Benchmark for Te2I (Pnma)

Density: calculated: r2SCAN+rVV10 5.71 g/cm³ | experiment: 5.88 g/cm³ (orthorhombic); 5.86 g/cm³ (single crystal, observed density, direct density measurement)
Volume: calculated: r2SCAN+rVV10 37.07 Å³/atom | experiment: 35.98 Å³/atom (diffraction)